Calculations on Cu2Mg22MnO28 in C2/m with r2SCAN+U yield a cell volume per atom of 9.7 Å³/atom.

Calculations on AsGaGe2 in I-42d with r2SCAN+rVV10 yield a net magnetic moment μ of 0.00 μB per atom.

Calculations on Cl7RbZr6 in P3 with r2SCAN+rVV10 yield a calculated density of 4.04 g cm⁻³, an energy relative to competing phases of 55 meV/atom, a cohesive energy per atom of 4.91 eV/atom and a density of states at the Fermi energy of 0.21 per eV per atom.

With PBEsol, we obtain for N8Sc4Ti3W in R-3m a net magnetic moment μ of 0.00 μB per atom.

Calculations on Ag2KO4V(100) in I4/mcm (against: CdTe) with r2SCAN+rVV10 yield an ionization potential (semilocal DFT) of 6.05 eV and an E_vac − E_CBM (semilocal DFT) of 3.94 eV.

Calculations on Cs2Ge3S12Sc12 in C2/m with r²SCAN yield a bulk modulus of 61 GPa.

With HSE06, we obtain for argentic fluoride (AgF2) in R-3m a calculated band gap of 0.69 eV. Measurements on AgF2 (alpha-AgF2, Pbca) find a band gap of 2.2 eV (ceramic, spectroscopic ellipsometry).

Calculations on CaO5PtSi in C2/c with r²SCAN yield a heat of formation of -2.23 eV/atom.